According to DFT-PBEsol, zinc blende HgTe (+2.4% axial strain in the [001] direction) has an average volume per atom of 34.8 Å3/atom. In experiments on unstrained HgTe (F-43m), the volume is 33.70 Å³/atom (diffraction).